Simulation summary

[r2SCAN0] Cd2ZnSe3 (space group I-4m2), at 3 GPa: calculated smallest direct gap = 2.749 eV; vs expt.: Cd2ZnSe3 (alloy, P63mc) at ambient pressure: band gap = 1.99 eV (295 K, photoluminescence)
[HSE06] Cu2CaGeSe4 (space group I-42m) (remark: doubtful): hole effective mass (harmonic mean over directions) = 0.684 m0
[PBEsol] monoclinic CdHg₂ZnTe₃S (space group Cm): isotropic aggregate VS = 1.552 km s⁻¹, Debye temperature from elastic wave velocities = 166.6 K
[PET-OMat-S+D3(BJ) (machine-learned potential)] orthorhombic BaAlGaSe₄ (space group Ama2), -1.5% uniaxial deformation along [001]: ΔE vs. the undeformed cell = 1.331 meV atom⁻¹, σ (uniaxial, tension positive) = -0.997 GPa
[SCAN+rVV10] TiNbAlC (space group P-6m2): mean density of states in a window of roughly ±0.2 eV centred on EF = 0.339 states/eV per atom
[HSE06] cubic MnSnF₆ (space group Fm-3m) (remark: not the ground state): magnetic moment per atom = 0.62 Bohr magnetons per atom
[MS-B86bl] tetragonal LaTi₂PdIr (space group I4mm): cell volume per atom = 20.3 Å³ per atom
[r2SCAN] rhombohedral ScCoH₆ (space group R-3m): CBM effective mass = 0.89 m0
[PET-OMAD-S (machine-learned potential)] trigonal Ta₃NbTi₂C₆ (space group P3m1): cell volume per atom = 10.6 Å³ per atom
[r2SCAN] orthorhombic BaZn₂O₃ (space group Immm): heat of formation = -2.06 eV atom⁻¹
[MACE-MPA-0 (machine-learned potential)] tetragonal MgBeGe₂P₄ (space group I-4): heat of formation = -0.25 eV atom⁻¹
[LDA] Zn4SSe2Te (space group Pmm2), +2.4% shear strain between [100] and [010]: ΔE vs. the undeformed cell = 0.799 meV atom⁻¹, shear component of the stress tensor = 0.478 GPa
[PBEsol] Ta2NbWGe2Si6 (space group I4mm): heat of formation = -0.43 eV atom⁻¹
[r2SCAN] L12 Fe₃Ga: magnetic moment per atom = 1.82 Bohr magnetons per atom
[TM] tetragonal Mg₂ZnN₂ (space group I4/mmm), +2% strain along the [100] axis, no transverse cell relaxation: ΔE vs. the undeformed cell = 3.341 meV atom⁻¹, σ (uniaxial, tension positive) = 4.749 GPa
[PET-OMat-S (machine-learned potential)] Ga4As2BiP (space group I-4), +0.8% biaxial strain in the (110) plane (remark: without LO-TO splitting): highest-frequency Γ mode without LO–TO splitting = 302 cm^-1
[PBEsol] Na2WO4 (space group I-42m): εs = 4.1; vs expt.: Na2WO4 (Fd-3m): static permittivity = 5.6 (powder, microwave dielectric measurement at 13.1 GHz)
[PBEsol on HSE06 bands + SOC] tetragonal AlBAs₂ (space group P-4m2), +0.8% uniaxial deformation along [001] (remark: doubtful): μh along the stress axis at 300 K = 848.9 cm2/V·s
[r2SCAN+SOC] LaPtGe3 (space group I4mm): mean density of states in a window of roughly ±0.2 eV centred on EF = 0.262 states/eV per atom
[optB86b-vdW] ZrTi3N2 (space group Imma), at 2 GPa: mean density of states in a window of roughly ±0.4 eV centred on EF = 0.546 states/eV per atom
[PBEsol] tetragonal CdAl₂O₄ (space group P-42m): εs = 6.7
[r2SCAN] RbNaTeCl6 (space group P312), on the lattice of RbNaTeBr6 (remark: without LO-TO splitting): highest-frequency Γ mode without LO–TO splitting = 267 cm^-1
[HSE06] tetragonal NaK₂F₃ (space group I4/mmm): calculated band-gap energy = 8.03 eV
[HISS] hexagonal Ru₃Zn (space group P-6m2), +1% isotropic strain within the (10-10) plane: cell volume per atom = 13.4 Å³ per atom
[r2SCAN] Al3Ga2As5 (space group Imm2): heat of formation = -0.56 eV atom⁻¹
[PBEsol] cubic La₃CoSn (space group Pm-3m), +1.6% isotropic strain within the (111) plane (remark: without LO-TO splitting): highest-frequency Γ mode without LO–TO splitting = 129 cm^-1
[PET-MAD-S 1.6+D3(BJ) (machine-learned potential)] rhombohedral HgZn₃S₃Te (space group R3m), +1.6% strain along the [1-100] axis, no transverse cell relaxation (remark: without LO-TO splitting): highest-frequency Γ mode without LO–TO splitting = 323 cm^-1
[HSE06] beta-cristobalite-type GeO2 (space group I-42d), -1.2% uniaxial strain along [001]: calculated smallest direct gap = 6.050 eV, ΔE vs. the undeformed cell = 0.339 meV atom⁻¹, σ (uniaxial, tension positive) = -0.417 GPa; vs expt.: unstrained GeO2 (rutile, P42/mnm): optical gap = 5.35 eV (direct-allowed transition)
[HSE06] trigonal TiTaGaC (space group P-3m1): cell volume per atom = 13.8 Å³ per atom
[r2SCAN] BaSrMg2Zn4Ge4 (space group C2/m): mean density of states in a window of roughly ±0.4 eV centred on EF = 0.149 states/eV per atom, highest Gamma-point phonon wavenumber of the calculated cell = 234.4 cm^-1, energy of mixing ΔE_mix (reference states: SrMgZn₂Ge₂ and BaMgZn₂Ge₂, both in space group P-3m1) = 4.495 meV atom⁻¹
[GW (G0W0 from PBE)] monoclinic Sc₂Ti₂O₇ (space group C2/m): calculated smallest direct gap = 5.951 eV
[GFN1-xTB (tight binding)] Si5C3 (space group Amm2), at 16 GPa: mean density of states in a window of roughly ±0.2 eV centred on EF = 0.218 states/eV per atom